DFT results

Sc4As3Se (Cmmm, No. 65) | r2SCAN | V/N: 20 Å³ per atom
Mg3MnS4 (P-43m, No. 215) | r2SCAN | V/N: 22 Å³ per atom
Ir2MnGa (Fm-3m) | r2SCAN | V/N: 14 Å³ per atom
TlIn3S5 (C2/m, No. 12) | r²SCAN+rVV10 | V/N: 24 Å³ per atom [lab value: volume = 23.56 Å³/atom (diffraction)]
GeSeS (P21/c, No. 14) | r2SCAN | V/N: 27 Å³ per atom
CsCu3TiSe4 (P2, No. 3) | r²SCAN+rVV10 | V/N: 27 Å³ per atom
ZnAlSbTe (R3m) | r²SCAN+rVV10 | V/N: 29 Å³ per atom
Ho2Rh6B (Fm-3m, No. 225) | r2SCAN | V/N: 15 Å³ per atom
Nb2Ni3Se8 (Pbam, No. 55) | r2SCAN | V/N: 22 Å³ per atom
Sc3TaOs4 (Im-3m, No. 229) | r2SCAN | V/N: 16 Å³ per atom
Ge5Te6 (C2/c, No. 15), no spin | r2SCAN | V/N: 32 Å³ per atom
SbSiTe3 (R-3, No. 148) | r²SCAN+rVV10 | V/N: 32 Å³ per atom
Ca2GeSiN4 (I-42m, No. 121) | r2SCAN | V/N: 13 Å³ per atom
Cu2HgSiSeS3 (Cm) | HSE06 | V/N: 20 Å³ per atom
Ba3Sn4Bi (I4/mcm, No. 140) | r²SCAN+rVV10 | V/N: 35 Å³ per atom
Ti4NbC3N2 (R-3m, No. 166) | r2SCAN | V/N: 10 Å³ per atom
Mn3CrSe6 (R-3, No. 148) | r2SCAN | V/N: 21 Å³ per atom
PrPtAl (P-62m, No. 189) | r2SCAN | V/N: 21 Å³ per atom
Sr2OTe (P4/nmm, No. 129) | r²SCAN+rVV10 | V/N: 27 Å³ per atom
Bi3Te2 (R-3m, No. 166) | r²SCAN+rVV10 | V/N: 34 Å³ per atom
YRhGe2 (Immm, No. 71) | r2SCAN | V/N: 19 Å³ per atom
KZnAs (P-6m2, No. 187) | r²SCAN+rVV10 | V/N: 26 Å³ per atom [lab value: KZnAs (P63/mmc): volume = 26.43 Å³/atom (diffraction)]
CaV13O18 (P1, No. 1) | r²SCAN+U | V/N: 11 Å³ per atom
RuIn3 (P42/mnm, No. 136) | r2SCAN | V/N: 22 Å³ per atom